Computed values

With HSE06@PBE, we obtain for HfPtS2Se2 (Pm) (+1.5% shear strain between [010] and [100]) a computed lowest direct band-gap energy E_dir of 1.440 eV.

With PBE+D3(BJ), we obtain for ordered GaP0.2As0.8 (R3m) (+1% biaxial strain in the (0001) plane) a computed lowest direct band-gap energy E_dir of 0.511 eV. In experiments on unstrained GaP0.2As0.8 (alloy, F-43m), the band gap is 1.62 eV (300 K).